Task: estimate the hybrid DFT (HSE06) result for Au3 Nb1 Se1 Te3 [R3m].
Answer: calculated smallest direct gap 1.868 eV

Q: What does DFT (r2SCAN) give for hexagonal CdTe (biaxially strained by +0.75% in the (11-20) plane)?
A: The lattice constant a is 4.650 Å, the lattice constant c is 7.654 Å, the density is 5.604 g/cm³, the mean distance to the nearest neighbour is 2.844 Å, the shortest distance from Cd to its first shell of neighbours is 2.844 Å and the longest distance from Cd to its first shell of neighbours is 2.855 Å.
Experimentally, unstrained CdTe (wurtzite, P63mc) has a = 4.58, c = 7.5 Å and a density of 5.9 g/cm³ (300 K).

Task: estimate the rMGGAC result for Ba2 Ge1 O4 [I4/mmm].
Answer: calculated smallest direct gap 4.080 eV

Task: estimate the DFT (PBEsol) result for La1 Mg4 Y1 [F-43m] (biaxially strained by -3% in the (110) plane) (remark: without LO-TO splitting).
Answer: highest zone-center phonon frequency 344 cm⁻¹

Q: What does r2SCAN-L give for CaLaAuCu [F-43m]?
A: The volume is 24 Å³ per atom.

Q: What does N12 give for Ba1 Cd2 S3 [Immm] (using the BaSr₂S₃ cell parameters) (remark: without LO-TO splitting)?
A: The highest zone-center phonon frequency is 215 cm⁻¹.

Task: estimate the hybrid DFT (HSE06) result for Ga1 Na1 O2 [R-3m].
Answer: volume 12 Å³ per atom
Experimentally, Ga1 Na1 O2 (Pna21) has a volume of 13.12 Å³/atom (diffraction).

Task: estimate the DFT-LDA result for Ca1 Mg1 Rb2 Sb2 [P-4m2].
Answer: mean electron effective mass 0.15 electron masses

Task: estimate the hybrid DFT (HSE06) result for Fe1 Ni2 Pt1 [P4/mmm].
Answer: bulk modulus 134 GPa

Task: estimate the DFT (PBEsol) result for HfMnAuRh [F-43m].
Answer: volume 16 Å³ per atom

Q: What does r2SCAN+D3(BJ)+SOC give for N4 Te1 Zn3 [I-42m]?
A: The volume is 12 Å³ per atom.

Task: estimate the r2SCAN+D3(BJ) result for Bi1 S2 [P2₁].
Answer: mean distance from the Bi site to its 3 nearest neighbours 2.738 Å